Computed values

formula  symmetry  system  functional  result  lab value
w-BN  -  -  r2SCAN+D4  lowest optical phonon frequency at Γ (imaginary shown as negative) 487.9 cm⁻¹; orientationally averaged electronic relative permittivity ε_r,∞ 4.455; zero-frequency electronic refractive index (directional average) 2.111; linear birefringence (e-ray index minus o-ray index) 0.038  BN (4-coordinated): refractive index 2.117 (at 589 nm); BN (cubic, F-43m): electronic permittivity 4.5 (300 K); BN (hexagonal layered (hBN), P63/mmc): size of the birefringence 0.9 (single crystal, at 250 nm, optically negative, imaging spectroscopic ellipsometry)
Fe6CoPt  Amm2  -  EAM (force field)  lowest optical phonon frequency at Γ (imaginary shown as negative) 97.10 cm⁻¹  -
WRuSi  F-43m  -  MACE-MPA-0 (machine-learned potential)  lowest optical phonon frequency at Γ (imaginary shown as negative) 204.7 cm⁻¹  -
α-MgCl2  R-3m  -  PBE+D3(BJ)  lowest optical phonon frequency at Γ (imaginary shown as negative) 155.7 cm⁻¹; orientationally averaged electronic relative permittivity ε_r,∞ 2.879; zero-frequency electronic refractive index (directional average) 1.697; linear birefringence (e-ray index minus o-ray index) -0.080  refractive index 1.59 (298 K)
CoRhAs  P-62m  -  PET-OMat-S (machine-learned potential)  lowest optical phonon frequency at Γ (imaginary shown as negative) 34.84 cm⁻¹  -
Ru2MoGe2Si4  Cm  -  PET-OMAD-S (machine-learned potential)  lowest optical phonon frequency at Γ (imaginary shown as negative) 123.9 cm⁻¹  -
Y2Pd2SiTe  R3m  -  PET-OMat-S (machine-learned potential)  lowest optical phonon frequency at Γ (imaginary shown as negative) 64.71 cm⁻¹  -
RuNi3Si2  P-3m1  -  PET-OMat-S (machine-learned potential)  lowest optical phonon frequency at Γ (imaginary shown as negative) 140.1 cm⁻¹  -
Pb2TiHfO6  Amm2  -  MACE-MPA-0 (machine-learned potential)  lowest optical phonon frequency at Γ (imaginary shown as negative) -66.15 cm⁻¹  -
SiC  P6_3/mmc  -  non-SCC DFTB (tight binding)  lowest optical phonon frequency at Γ (imaginary shown as negative) 443.6 cm⁻¹  -
trigonal Te  P3121  +0.75% biaxial strain in the (10-10) plane  PBEsol  lowest optical phonon frequency at Γ (imaginary shown as negative) 77.11 cm⁻¹  -
ordered Si0.625Ge0.375  P-43m  under 1.5 GPa  PBE+D2  lowest optical phonon frequency at Γ (imaginary shown as negative) 90.11 cm⁻¹  -